Relaxed structures from a DFT study of vanadium (V, which isn't a vacancy) on Cd's site in CdSe (P63mc)

They can include metastable forms and reference structures, such as a clean host or a free molecule. Learned potentials proposed many of the starting structures, and made any amorphous part.

A periodic cell (Cd23Se24V, charge +3), relaxed in r2SCAN+rVV10 with forces of up to 0.15 eV/Å left:
48
Lattice="8.6326 0 -7.0431 -4.3163 7.476 -7.0431 4.3163 7.476 7.0431" pbc="T T T"
Cd 2.094 8.67 -10.552
Se 4.308 4.974 -7.943
Se 2.152 8.73 -7.937
Se 6.472 8.734 -7.937
Cd 4.263 2.545 -6.984
Cd 2.16 6.236 -7.013
Cd 6.391 6.258 -7.038
Cd 4.313 9.977 -7.007
Cd 8.643 9.96 -7.009
Cd 6.489 13.63 -7.037
Se 8.641 2.477 -4.718
Se 4.313 2.503 -4.359
Se -2.163 6.223 -4.354
Se 2.142 6.238 -4.37
Se 6.47 6.23 -4.428
Se 0.004 9.971 -4.417
Se 4.312 9.975 -4.384
Se 8.631 9.952 -4.364
Se 6.477 13.71 -4.425
Cd 0.014 4.947 -3.603
Cd 4.312 5.017 -3.539
Cd 8.604 5.053 -3.519
Cd -2.071 8.693 -3.507
Cd 2.165 8.728 -3.511
Cd 6.46 8.725 -3.519
Cd 0.026 12.445 -3.517
Cd 8.611 12.447 -3.537
Cd 4.325 12.459 -3.508
Se 4.318 4.998 -0.902
Se 8.627 4.989 -0.901
Se 2.137 8.687 -0.872
Se 6.514 8.706 -0.876
Se 0.007 12.456 -0.882
Se 4.319 12.491 -0.869
Se 1.892 1.398 -0.767
Se 0.007 4.682 -0.779
Se 11.05 8.883 -0.757
Cd 4.322 9.963 -0.058
V 0.007 2.503 0.005
Cd 4.373 2.561 0.017
Cd 6.474 6.233 0.034
Cd 2.235 6.244 0.066
Cd 2.145 13.627 0.063
Se 4.311 9.948 2.611
Se 2.165 6.205 2.69
Se 6.483 6.227 2.679
Cd 6.452 8.719 3.445
Cd 2.163 8.725 3.451

A periodic cell (Cd23Se24V, charge +1, atomic moments summing to 1.8 μB), relaxed in r2SCAN+rVV10 with forces of up to 0.15 eV/Å left:
48
Lattice="8.6326 0 -7.0431 -4.3163 7.476 -7.0431 4.3163 7.476 7.0431" pbc="T T T"
Se 4.302 4.98 -7.918
Se 2.145 8.739 -7.944
Se 6.468 8.711 -7.945
Cd 6.459 6.215 -7.052
Cd 6.497 13.704 -7.051
Cd 4.329 2.508 -7.002
V 8.627 2.494 -7.041
Cd -2.179 6.226 -7.004
Cd 2.148 6.243 -7.034
Cd 8.634 9.949 -7.032
Cd 4.315 9.973 -7.03
Se 8.635 2.492 -4.593
Se 4.301 2.487 -4.36
Se -2.146 6.216 -4.361
Se 2.14 6.228 -4.383
Se 6.47 6.231 -4.414
Se 0.003 9.969 -4.41
Se 4.316 9.971 -4.389
Se 8.645 9.954 -4.382
Se 6.479 13.707 -4.413
Cd 6.475 1.242 -3.548
Cd 2.128 1.25 -3.502
Cd 0.012 4.948 -3.508
Cd 4.311 4.997 -3.528
Cd 8.622 4.991 -3.544
Cd -2.148 8.723 -3.548
Cd 2.158 8.722 -3.517
Cd 6.476 8.723 -3.521
Cd 0.013 12.453 -3.518
Cd 4.319 12.468 -3.519
Cd 8.625 12.452 -3.522
Se 4.32 4.992 -0.882
Se 8.646 4.993 -0.899
Se 2.15 8.681 -0.871
Se 6.512 8.721 -0.874
Se 0.008 12.447 -0.873
Se 4.298 12.485 -0.874
Se 1.991 1.332 -0.795
Se 0.006 4.799 -0.803
Se 10.943 8.818 -0.805
Cd 4.305 2.512 -0.004
Cd 2.171 6.205 0.041
Cd 6.48 6.23 0.012
Cd 4.322 9.965 -0.044
Se 4.32 9.963 2.612
Se 2.163 6.235 2.68
Se 6.475 6.241 2.662
Cd 2.183 8.74 3.528

A periodic cell (Cd23Se24V, charge -1, atomic moments summing to 3.1 μB), relaxed in r2SCAN+rVV10:
48
Lattice="8.6326 0 -7.0431 -4.3163 7.476 -7.0431 4.3163 7.476 7.0431" pbc="T T T"
Cd 4.319 5.001 -10.564
Se 2.189 8.713 -7.969
Se 4.31 4.98 -7.914
Se 6.478 8.702 -7.949
V 8.549 2.383 -7.155
Cd 6.515 6.192 -7.077
Cd 0.057 9.968 -7.051
Cd 8.617 9.975 -7.052
Cd 2.154 6.237 -7.037
Cd -2.152 6.278 -7.019
Cd 4.331 9.952 -7.034
Se 8.664 2.497 -4.607
Se 4.311 2.496 -4.368
Se -2.131 6.235 -4.363
Se 2.15 6.236 -4.385
Se 6.488 6.232 -4.42
Se 0.026 9.982 -4.398
Se 4.325 9.981 -4.391
Se 8.633 9.981 -4.4
Se 6.481 13.721 -4.409
Cd 6.541 1.293 -3.584
Cd 8.64 4.937 -3.565
Cd -2.174 8.763 -3.558
Cd 4.328 5.004 -3.522
Cd 2.171 8.729 -3.501
Cd 6.481 8.717 -3.526
Cd 10.784 8.736 -3.502
Cd 0.025 12.47 -3.512
Cd 4.333 12.475 -3.503
Cd 2.167 1.255 -3.428
Cd 0.013 4.981 -3.441
Se 4.314 4.988 -0.873
Se 8.613 4.955 -0.911
Se 2.138 8.699 -0.857
Se 6.425 8.705 -0.88
Se 0.009 12.479 -0.862
Se 4.302 12.467 -0.857
Se 2.125 1.333 -0.778
Se 0.031 4.833 -0.793
Se 10.722 8.73 -0.847
Cd 2.14 6.202 0.026
Cd 6.476 6.218 0.015
Cd 10.759 6.206 -0.017
Cd 4.285 9.969 0.026
Cd 8.548 9.972 0.029
Se 2.171 6.242 2.676
Se 6.496 6.259 2.667
Se 4.33 9.971 2.675

A periodic cell (Cd23Se24V, charge -1, atomic moments summing to 2 μB), relaxed in r2SCAN+rVV10:
48
Lattice="8.6326 0 -7.0431 -4.3163 7.476 -7.0431 4.3163 7.476 7.0431" pbc="T T T"
Cd 6.428 8.762 -10.614
Se 2.157 8.727 -7.952
Se 6.449 8.753 -7.964
Se 4.29 4.973 -7.914
Cd 6.417 6.274 -7.053
Cd -0.008 9.948 -7.057
Cd 4.347 2.484 -7.018
Cd 2.143 6.239 -7.038
Cd 8.621 9.947 -7.03
Cd 4.303 9.988 -7.031
Se 8.62 2.502 -4.61
Se 4.309 2.494 -4.368
Se -2.15 6.233 -4.362
Se 2.139 6.231 -4.386
Se 6.471 6.238 -4.407
Se 0.001 9.967 -4.409
Se 4.318 9.967 -4.388
Se 8.656 9.956 -4.378
Se 6.482 13.712 -4.418
Cd 6.508 1.264 -3.561
Cd 8.621 4.945 -3.556
Cd 2.154 1.237 -3.495
Cd -0.001 4.979 -3.466
Cd 4.314 5.002 -3.518
Cd 2.155 8.723 -3.508
Cd 6.483 8.724 -3.509
Cd 0.011 12.455 -3.517
Cd 4.331 12.467 -3.521
Cd 8.626 12.458 -3.519
Cd 10.821 8.748 -3.447
Se 4.284 4.976 -0.866
Se 8.64 4.997 -0.906
Se 2.143 8.682 -0.862
Se 6.507 8.706 -0.865
Se -0.009 12.439 -0.869
Se 4.323 12.433 -0.878
Se 2.111 1.189 -0.827
Se -0.066 4.93 -0.797
Se 10.931 8.822 -0.783
V 0.102 2.52 -0.093
Cd 6.465 6.206 -0.001
Cd 10.796 6.269 -0.029
Cd 4.322 9.935 -0.014
Cd 2.164 13.631 0.037
Cd 2.125 6.205 0.055
Se 6.482 6.23 2.649
Se 4.329 9.977 2.641
Se 2.158 6.253 2.702

A periodic cell (Cd23Se24V, atomic moments summing to 2.5 μB), relaxed in r2SCAN+rVV10:
48
Lattice="8.6326 0 -7.0431 -4.3163 7.476 -7.0431 4.3163 7.476 7.0431" pbc="T T T"
Cd 6.435 8.756 -10.612
Se 6.45 8.754 -7.959
Se 4.291 4.977 -7.915
Se 2.156 8.728 -7.947
Cd 6.419 6.274 -7.053
Cd 4.346 2.488 -7.018
Cd 2.144 6.239 -7.036
Cd 8.624 9.946 -7.032
Cd 4.303 9.988 -7.036
Se 8.62 2.503 -4.583
Se 4.308 2.494 -4.367
Se -2.15 6.228 -4.361
Se 2.138 6.231 -4.384
Se 6.469 6.242 -4.404
Se 0.002 9.966 -4.41
Se 4.318 9.97 -4.391
Se 8.654 9.955 -4.381
Se 6.48 13.711 -4.417
Cd 6.505 1.26 -3.558
Cd 8.622 4.953 -3.555
Cd 2.155 1.233 -3.494
Cd -0.001 4.976 -3.463
Cd 4.314 5 -3.522
Cd 2.157 8.723 -3.513
Cd 6.482 8.727 -3.511
Cd 10.817 8.741 -3.453
Cd 0.008 12.452 -3.519
Cd 4.328 12.468 -3.524
Cd 8.625 12.456 -3.521
Se 4.291 4.979 -0.869
Se 8.64 4.999 -0.902
Se 2.15 8.691 -0.864
Se 6.506 8.711 -0.865
Se -0.007 12.438 -0.87
Se 4.325 12.435 -0.878
Se 2.114 1.185 -0.828
Se -0.065 4.937 -0.796
Se 10.916 8.814 -0.789
V 0.094 2.516 -0.08
Cd 4.304 2.474 -0.018
Cd 2.129 6.21 0.042
Cd 6.467 6.212 -0.002
Cd 10.799 6.266 -0.029
Cd 4.326 9.94 -0.009
Cd 2.165 13.63 0.038
Se 6.478 6.228 2.647
Se 4.328 9.974 2.646
Se 2.158 6.249 2.689

A periodic cell (Cd23Se24V, charge +2, atomic moments summing to 1 μB), relaxed in r2SCAN+rVV10 with forces of up to 0.11 eV/Å left:
48
Lattice="8.6326 0 -7.0431 -4.3163 7.476 -7.0431 4.3163 7.476 7.0431" pbc="T T T"
Cd 2.136 8.686 -10.584
Se 4.291 4.967 -7.929
Se 2.137 8.731 -7.946
Se 6.453 8.715 -7.943
Cd 6.482 13.678 -7.052
Cd 4.299 2.516 -6.988
V 8.63 2.498 -7.035
Cd 2.142 6.236 -7.024
Cd 6.415 6.225 -7.05
Cd 8.619 9.947 -7.018
Cd 4.303 9.978 -7.02
Se 8.636 2.474 -4.654
Se 4.307 2.491 -4.352
Se -2.155 6.214 -4.352
Se 2.137 6.23 -4.378
Se 6.468 6.228 -4.424
Se -0.001 9.971 -4.426
Se 4.311 9.97 -4.388
Se 8.635 9.95 -4.372
Se 6.472 13.699 -4.426
Cd 0.017 4.936 -3.556
Cd 4.313 5.008 -3.536
Cd 8.615 5.01 -3.546
Cd -2.106 8.708 -3.529
Cd 2.155 8.724 -3.521
Cd 6.466 8.722 -3.52
Cd 0.012 12.449 -3.517
Cd 8.615 12.447 -3.528
Cd 4.319 12.46 -3.511
Se 4.314 4.996 -0.893
Se 8.63 4.994 -0.91
Se 2.127 8.681 -0.878
Se 6.51 8.712 -0.875
Se -0.009 12.446 -0.877
Se 4.294 12.483 -0.869
Se 1.926 1.346 -0.77
Se -0.022 4.735 -0.79
Se 10.999 8.861 -0.794
Cd 4.312 9.958 -0.057
Cd 4.319 2.53 -0.008
Cd 2.196 6.224 0.046
Cd 6.47 6.231 0.026
Cd 2.124 13.662 0.055
Se 4.306 9.949 2.607
Se 2.16 6.221 2.677
Se 6.473 6.232 2.675
Cd 2.167 8.729 3.504
Cd 6.444 8.726 3.487

A periodic cell (Cd23Se24V, atomic moments summing to 2.5 μB), relaxed in r2SCAN+rVV10:
48
Lattice="8.6326 0 -7.0431 -4.3163 7.476 -7.0431 4.3163 7.476 7.0431" pbc="T T T"
Cd 6.434 8.745 -10.611
Se 2.135 8.735 -7.97
Se 6.415 8.749 -7.959
Se 4.278 4.969 -7.917
Cd 2.137 6.252 -7.054
Cd 4.352 2.481 -7.015
Cd 6.394 6.274 -7.046
Cd 8.599 9.915 -7.024
Cd 4.272 10.007 -7.048
Se 8.636 2.507 -4.596
Se 4.294 2.48 -4.363
Se -2.159 6.215 -4.368
Se 2.138 6.235 -4.402
Se 6.46 6.229 -4.4
Se -0.015 9.948 -4.444
Se 8.651 9.942 -4.376
Se 4.317 9.962 -4.405
Se 6.48 13.711 -4.425
Cd 6.511 1.265 -3.581
Cd 8.631 4.953 -3.563
Cd 0.004 4.987 -3.465
Cd 4.299 4.992 -3.523
Cd 2.145 8.728 -3.533
Cd 6.476 8.717 -3.51
Cd -0.003 12.429 -3.542
Cd 8.617 12.445 -3.523
Cd 4.323 12.462 -3.549
Cd 10.828 8.753 -3.442
Se 4.265 4.947 -0.874
Se 8.648 5.015 -0.911
Se 2.154 8.723 -0.884
Se 6.516 8.691 -0.865
Se -0.032 12.397 -0.89
Se 4.325 12.436 -0.9
Se 2.056 1.141 -0.839
Se -0.052 4.987 -0.797
Se 10.924 8.827 -0.789
Cd 4.236 2.419 -0.058
V 0.097 2.561 -0.097
Cd 6.447 6.18 -0.029
Cd 2.149 6.253 0.041
Cd 10.815 6.282 -0.037
Cd 4.345 9.944 -0.023
Cd 2.143 13.567 0.036
Se 6.466 6.206 2.622
Se 4.327 9.99 2.631
Se 2.162 6.265 2.689
Cd 6.451 8.687 3.524

A periodic cell (Cd47Se48V, charge +1, atomic moments summing to 1.8 μB), relaxed in r2SCAN+rVV10:
96
Lattice="0 0 14.0861 12.9489 7.476 0 0 14.9521 0" pbc="T T T"
Cd 4.308 2.519 0.015
Cd 2.178 6.207 0.031
Cd 6.484 6.235 0.019
Cd 4.315 9.966 0.009
Cd 8.64 9.993 0.031
V 12.947 9.967 0
Cd 2.128 13.696 0.031
Cd 6.462 13.709 0.019
Cd 10.767 13.685 0.013
Cd 8.63 17.443 0.003
Cd 12.947 17.43 0.019
Cd 10.817 21.173 0.014
Se -0.001 2.492 2.455
Se 10.78 13.704 2.649
Se 8.631 17.444 2.647
Se 10.795 21.175 2.649
Se 4.318 2.5 2.65
Se 2.165 6.227 2.663
Se 6.474 6.23 2.66
Se 4.315 9.967 2.652
Se 8.628 9.976 2.663
Se 2.151 13.698 2.662
Se 6.471 13.706 2.661
Se 12.947 17.441 2.66
Cd 2.159 8.729 3.543
Cd 6.465 8.718 3.543
Cd 10.78 8.712 3.494
Cd 4.321 12.453 3.544
Cd 12.943 12.473 3.496
Cd 2.17 16.193 3.494
Cd 6.478 16.198 3.538
Cd 10.786 16.202 3.538
Cd 8.629 19.931 3.536
Cd 4.326 4.986 3.552
Cd 8.623 12.468 3.552
Cd 12.944 19.924 3.552
Se 2.15 1.249 6.134
Se -0.001 4.974 6.135
Se 10.798 8.725 6.134
Se 4.315 4.98 6.193
Se 2.16 8.714 6.185
Se 6.478 8.726 6.185
Se 4.309 12.459 6.186
Se 8.634 12.459 6.193
Se 6.467 16.202 6.181
Se 10.788 16.188 6.181
Se 8.64 19.938 6.179
Se 12.946 19.936 6.193
Cd -0.001 2.49 7.014
Cd 6.479 6.231 7.05
Cd 12.947 17.437 7.05
Cd 4.304 2.486 7.057
Cd 2.149 6.221 7.051
Cd 10.791 6.241 7.055
Cd 4.315 9.966 7.063
Cd 8.643 9.963 7.051
Cd 2.155 13.716 7.051
Cd 6.469 13.708 7.051
Cd 10.8 13.697 7.056
Cd 8.632 17.443 7.051
Se 0 2.489 9.663
Se 2.142 6.221 9.708
Se 6.474 6.229 9.697
Se 10.789 6.248 9.71
Se 0 9.964 9.696
Se 4.316 9.965 9.713
Se 8.646 9.955 9.707
Se 2.16 13.721 9.707
Se 6.472 13.704 9.697
Se 10.809 13.694 9.712
Se 4.298 17.43 9.713
Se 8.632 17.442 9.702
Cd -0.001 12.455 10.549
Cd 8.63 12.458 10.549
Cd 2.134 1.251 10.577
Cd 0.004 4.956 10.576
Cd 4.317 4.983 10.55
Cd 8.63 4.982 10.567
Cd 2.156 8.719 10.576
Cd 6.475 8.718 10.576
Cd 10.809 8.735 10.574
Cd 4.316 12.459 10.576
Cd 6.474 16.195 10.568
Cd 10.791 16.196 10.566
Se 4.325 4.991 13.201
Se 8.652 5.002 13.219
Se 2.152 8.69 13.227
Se 6.502 8.731 13.226
Se 0 12.445 13.2
Se 4.291 12.477 13.227
Se 8.618 12.461 13.201
Se 6.446 16.205 13.22
Se 10.794 16.17 13.219
Se 2.005 1.33 13.287
Se 0.001 4.808 13.286
Se 10.94 8.81 13.285

A periodic cell (Cd47Se48V, atomic moments summing to 2.5 μB), relaxed in r2SCAN+rVV10:
96
Lattice="0 0 14.0861 12.9489 7.476 0 0 14.9521 0" pbc="T T T"
Cd 2.104 6.194 0.013
Cd 6.462 6.225 0.008
Cd 4.323 9.933 0.012
Cd 8.662 9.973 0.016
Cd 2.165 13.631 0.031
Cd 6.465 13.708 0.009
Cd 10.753 13.729 0.005
Cd 4.329 17.442 0.002
Cd 12.947 17.441 0.01
Cd 8.635 17.474 0.005
Se 12.931 9.986 2.453
Se 4.304 2.493 2.646
Se 10.794 6.242 2.634
Se 2.152 6.227 2.657
Se 6.47 6.23 2.655
Se 4.315 9.966 2.659
Se 8.631 9.973 2.659
Se 2.152 13.712 2.667
Se 6.471 13.708 2.654
Se 10.782 13.714 2.651
Se 12.947 17.445 2.656
Se 8.627 17.454 2.652
Cd 2.099 1.284 3.47
Cd 4.312 4.983 3.531
Cd 8.64 4.997 3.525
Cd 2.155 8.72 3.536
Cd 6.477 8.721 3.537
Cd 10.824 8.745 3.477
Cd 12.936 12.428 3.481
Cd 4.315 12.46 3.534
Cd 8.632 12.465 3.536
Cd 6.466 16.203 3.525
Cd 10.784 16.202 3.531
Cd 12.938 19.939 3.53
Se 2.143 1.257 6.127
Se 10.809 8.733 6.133
Se 12.947 12.449 6.135
Se 4.311 4.986 6.178
Se 8.641 4.996 6.174
Se 2.159 8.715 6.182
Se 6.483 8.725 6.184
Se 4.315 12.458 6.179
Se 8.637 12.458 6.183
Se 6.469 16.202 6.172
Se 10.79 16.195 6.178
Se 12.94 19.939 6.177
Cd 4.299 2.487 7.04
Cd 0.001 9.969 7.049
Cd 2.154 13.722 7.026
Cd 6.477 13.708 7.048
Cd 8.631 17.451 7.041
Cd 0.002 2.496 7.056
Cd 2.142 6.218 7.054
Cd 6.474 6.229 7.052
Cd 10.793 6.255 7.057
Cd 4.318 9.964 7.058
Cd 8.655 9.961 7.051
Cd 10.805 13.698 7.051
Se 0.011 2.497 9.704
Se 4.312 2.49 9.689
Se 2.138 6.22 9.708
Se 6.469 6.227 9.7
Se 10.794 6.26 9.708
Se 0.004 9.968 9.697
Se 4.32 9.959 9.706
Se 8.655 9.957 9.703
Se 2.16 13.702 9.676
Se 6.477 13.705 9.695
Se 10.806 13.699 9.702
Se 8.632 17.453 9.691
Cd 4.309 4.984 10.573
Cd 8.638 4.993 10.57
Cd 2.158 8.715 10.581
Cd 6.487 8.721 10.577
Cd 10.812 8.741 10.636
Cd -0.001 12.463 10.56
Cd 4.316 12.457 10.568
Cd 8.637 12.456 10.564
Cd 12.945 12.453 10.636
Cd 2.164 16.184 10.57
Cd 6.475 16.2 10.564
Cd 10.789 16.199 10.559
Se 4.293 4.984 13.22
Se 8.647 5.02 13.218
Se 2.148 8.692 13.229
Se 6.501 8.719 13.224
Se 4.326 12.425 13.215
Se 8.615 12.461 13.209
Se 2.189 16.131 13.225
Se 6.487 16.205 13.213
Se 10.785 16.212 13.207
Se 12.936 19.934 13.208
Se 10.908 8.828 13.288
Se 12.88 12.373 13.29
V 0.139 2.461 13.991
Cd 10.807 6.295 14.069

A periodic cell (Cd47Se48V, charge +2, atomic moments summing to 1 μB), relaxed in r2SCAN+rVV10:
96
Lattice="0 0 14.0861 12.9489 7.476 0 0 14.9521 0" pbc="T T T"
V 0.009 2.488 0.003
Cd 4.337 2.535 0.022
Cd 2.211 6.218 0.025
Cd 6.476 6.221 0.02
Cd 8.614 10.009 0.029
Cd 2.119 13.658 0.04
Cd 6.469 13.693 0.024
Cd 10.736 13.687 0.024
Cd 12.941 17.437 0.023
Cd 10.82 21.132 0.037
Se 0.007 2.503 2.384
Se 4.32 2.499 2.643
Se 2.171 6.219 2.649
Se 4.318 9.965 2.639
Se 8.634 9.974 2.648
Se 10.778 13.691 2.648
Se 8.635 17.44 2.637
Se 6.475 6.222 2.657
Se 0 9.964 2.66
Se 2.143 13.702 2.662
Se 6.474 13.698 2.66
Se 10.805 21.178 2.658
Cd 0.001 5.046 3.519
Cd 2.164 8.73 3.541
Cd 6.464 8.712 3.538
Cd 10.762 8.709 3.496
Cd 4.318 12.45 3.544
Cd 2.2 16.183 3.503
Cd 6.488 16.19 3.537
Cd 10.788 16.201 3.54
Cd 8.63 19.925 3.54
Cd 4.329 4.983 3.565
Cd 8.619 12.459 3.57
Cd 12.947 19.918 3.572
Se 2.144 1.252 6.133
Se 0.001 4.959 6.142
Se 10.81 8.727 6.127
Se 4.312 4.976 6.202
Se 2.163 8.705 6.183
Se 6.483 8.727 6.179
Se 0 12.461 6.209
Se 4.304 12.456 6.185
Se 8.64 12.452 6.206
Se 6.466 16.201 6.178
Se 10.789 16.177 6.182
Se 8.647 19.933 6.182
Cd 0.001 2.483 7.032
Cd 6.486 6.231 7.037
Cd 0 9.952 7.043
Cd 6.465 13.706 7.041
Cd 2.148 6.218 7.063
Cd 10.791 6.243 7.061
Cd 4.318 9.962 7.061
Cd 8.649 9.953 7.054
Cd 2.159 13.718 7.061
Cd 10.805 13.692 7.067
Cd 4.305 17.432 7.059
Cd 8.633 17.438 7.052
Se 0.002 2.491 9.68
Se 2.139 6.224 9.727
Se 6.483 6.23 9.686
Se 10.786 6.255 9.722
Se 8.647 9.947 9.715
Se 0.001 9.961 9.692
Se 4.317 9.965 9.711
Se 2.165 13.728 9.722
Se 6.469 13.703 9.688
Se 10.813 13.696 9.73
Se 4.308 17.427 9.718
Se 8.635 17.44 9.704
Cd 4.327 4.986 10.518
Cd 0 12.454 10.521
Cd 8.624 12.455 10.518
Cd 2.146 1.26 10.552
Cd 0.004 4.959 10.553
Cd 2.156 8.731 10.575
Cd 6.469 8.711 10.569
Cd 10.808 8.739 10.562
Cd 4.324 12.455 10.572
Cd 6.486 16.186 10.566
Cd 10.794 16.206 10.57
Cd 8.628 19.93 10.564
Se 4.32 4.979 13.173
Se 8.652 5.005 13.215
Se 2.143 8.689 13.224
Se 6.511 8.716 13.219
Se 4.291 12.483 13.221
Se 8.624 12.451 13.173
Se 6.436 16.188 13.216
Se 10.8 16.16 13.22
Se 12.946 19.925 13.177
Se 1.941 1.34 13.299
Se 0.001 4.75 13.332
Se 11.018 8.821 13.305
Cd 4.318 9.965 14.081
Cd 8.626 17.439 14.078

A periodic cell (Cd47Se48V, atomic moments summing to 2.5 μB), relaxed in r2SCAN+rVV10:
96
Lattice="0 0 14.0861 12.9489 7.476 0 0 14.9521 0" pbc="T T T"
Cd 2.165 6.239 0.031
Cd 6.459 6.203 0.006
Cd 4.349 9.934 0.014
Cd 8.696 9.952 0.021
Cd 2.156 13.605 0.031
Cd 6.468 13.706 0.011
Cd 10.727 13.741 0.02
Cd 12.934 17.421 0.015
Cd 8.606 17.47 0.003
Se 0.018 2.484 2.458
Se 10.798 6.233 2.639
Se 4.31 17.436 2.626
Se 2.165 6.229 2.671
Se 6.475 6.223 2.655
Se -0.001 9.961 2.66
Se 4.325 9.959 2.662
Se 8.639 9.968 2.665
Se 2.157 13.691 2.665
Se 6.476 13.704 2.657
Se 10.788 13.707 2.662
Se 8.626 17.447 2.651
Cd 2.129 1.261 3.482
Cd 0 4.935 3.477
Cd 4.325 4.963 3.53
Cd 8.644 4.991 3.527
Cd 2.16 8.724 3.548
Cd 6.484 8.71 3.544
Cd 10.841 8.739 3.474
Cd 4.321 12.453 3.54
Cd 8.634 12.463 3.544
Cd 6.462 16.202 3.523
Cd 10.781 16.197 3.536
Cd 12.938 19.931 3.538
Se 2.147 1.25 6.137
Se 0.003 4.972 6.133
Se 10.815 8.731 6.131
Se 4.319 4.973 6.179
Se 8.644 4.991 6.176
Se 2.162 8.713 6.194
Se 6.49 8.717 6.192
Se 4.321 12.453 6.186
Se 8.641 12.454 6.192
Se 6.468 16.201 6.171
Se 10.787 16.191 6.182
Se 12.938 19.935 6.185
Cd 2.156 13.713 7.032
Cd 6.481 13.708 7.05
Cd 8.629 17.448 7.046
Cd 12.947 17.44 7.05
Cd 0.005 2.496 7.052
Cd 2.153 6.212 7.054
Cd 6.478 6.22 7.059
Cd 10.793 6.255 7.06
Cd 4.326 9.959 7.061
Cd 8.662 9.956 7.059
Cd 10.808 13.695 7.055
Cd 4.303 17.433 7.056
Se 0.021 2.501 9.705
Se 2.159 6.223 9.704
Se 6.47 6.219 9.705
Se 10.796 6.265 9.712
Se 8.663 9.95 9.711
Se 0.003 9.957 9.695
Se 4.333 9.951 9.707
Se 2.165 13.696 9.684
Se 6.481 13.701 9.696
Se 10.803 13.698 9.704
Se 4.297 17.426 9.71
Se 8.629 17.451 9.692
Cd 0.009 4.989 10.605
Cd 4.313 4.97 10.584
Cd 8.643 4.992 10.571
Cd 2.164 8.716 10.574
Cd 6.497 8.712 10.582
Cd 10.828 8.744 10.646
Cd 4.323 12.449 10.565
Cd 8.639 12.45 10.565
Cd 2.147 16.168 10.606
Cd 6.473 16.196 10.563
Cd 10.784 16.196 10.56
Cd 12.945 19.931 10.551
Se 4.294 4.95 13.225
Se 8.644 5.012 13.214
Se 2.162 8.719 13.225
Se 6.526 8.702 13.231
Se 4.331 12.427 13.214
Se 8.618 12.446 13.213
Se 6.452 16.2 13.213
Se 10.76 16.211 13.208
Se 12.934 19.907 13.2
Se 10.952 8.79 13.295
Se 12.913 12.507 13.251
Se 2.053 16.117 13.267
V 0.091 2.606 13.992
Cd 10.815 6.267 14.074
Cd 4.242 17.383 14.055

A periodic cell (Cd23Se24V, charge +2, net moment 1 μB), relaxed in HSE06:
48
Lattice="8.6326 0 -7.0431 -4.3163 7.476 -7.0431 4.3163 7.476 7.0431" pbc="T T T"
Cd 2.136 8.684 -10.586
Se 2.134 8.73 -7.953
Se 4.286 4.972 -7.928
Se 6.45 8.71 -7.945
Cd 4.282 2.529 -6.98
V 8.622 2.488 -7.039
Cd 2.137 6.236 -7.027
Cd 6.401 6.229 -7.044
Cd 8.616 9.944 -7.02
Cd 4.299 9.974 -7.023
Cd 6.485 13.659 -7.043
Se 8.647 2.482 -4.661
Se 2.14 6.233 -4.378
Se 6.468 6.231 -4.421
Se 8.638 9.95 -4.374
Se 0.003 9.975 -4.425
Se 4.314 9.971 -4.39
Se 6.474 13.701 -4.42
Se 4.308 2.492 -4.345
Se -2.154 6.215 -4.348
Cd 0.021 4.939 -3.565
Cd 4.312 5.01 -3.534
Cd 8.617 5.027 -3.544
Cd -2.089 8.703 -3.527
Cd 2.159 8.726 -3.52
Cd 6.468 8.722 -3.518
Cd 0.019 12.45 -3.519
Cd 8.614 12.443 -3.528
Cd 4.32 12.458 -3.509
Se 4.31 4.994 -0.892
Se 8.63 4.992 -0.91
Se 2.122 8.677 -0.875
Se 6.51 8.711 -0.871
Se -0.01 12.44 -0.878
Se 4.287 12.486 -0.866
Se 1.924 1.34 -0.755
Se -0.036 4.726 -0.786
Se 10.989 8.865 -0.805
Cd 4.31 9.956 -0.064
Cd 4.329 2.536 -0.006
Cd 2.202 6.224 0.049
Cd 6.47 6.229 0.023
Cd 2.119 13.646 0.06
Se 4.314 9.957 2.6
Se 2.163 6.225 2.679
Se 6.48 6.239 2.674
Cd 2.177 8.737 3.484
Cd 6.442 8.727 3.482

A periodic cell (Cd23Se24V, charge +1, net moment 2 μB), relaxed in HSE06:
48
Lattice="8.6326 0 -7.0431 -4.3163 7.476 -7.0431 4.3163 7.476 7.0431" pbc="T T T"
Se 4.297 4.98 -7.919
Se 2.144 8.735 -7.942
Se 6.465 8.709 -7.944
Cd 6.446 6.219 -7.051
Cd 4.315 2.513 -7.003
V 8.624 2.489 -7.041
Cd 2.144 6.241 -7.035
Cd 8.63 9.945 -7.033
Cd 4.313 9.97 -7.029
Cd 6.494 13.69 -7.049
Se 8.637 2.494 -4.568
Se 4.305 2.492 -4.361
Se -2.146 6.219 -4.36
Se 2.144 6.232 -4.384
Se 6.471 6.235 -4.414
Se 0.008 9.972 -4.409
Se 4.32 9.973 -4.39
Se 8.646 9.957 -4.383
Se 6.482 13.707 -4.411
Cd 6.47 1.236 -3.543
Cd 0.015 4.952 -3.519
Cd 4.314 5.001 -3.528
Cd 8.623 5.003 -3.541
Cd -2.136 8.721 -3.544
Cd 2.164 8.723 -3.516
Cd 6.479 8.725 -3.52
Cd 0.019 12.455 -3.518
Cd 4.322 12.467 -3.519
Cd 8.626 12.45 -3.522
Se 4.32 4.992 -0.881
Se 8.643 4.989 -0.898
Se 2.146 8.682 -0.87
Se 6.508 8.72 -0.873
Se 0.004 12.442 -0.872
Se 4.294 12.484 -0.872
Se 2.009 1.317 -0.803
Se 0.001 4.819 -0.809
Se 10.92 8.805 -0.812
Cd 4.312 2.515 -0.002
Cd 2.179 6.209 0.042
Cd 6.481 6.231 0.012
Cd 4.319 9.963 -0.046
Cd 2.135 13.687 0.041
Se 4.322 9.967 2.611
Se 2.167 6.238 2.683
Se 6.481 6.243 2.662
Cd 2.183 8.743 3.518
Cd 6.448 8.726 3.529
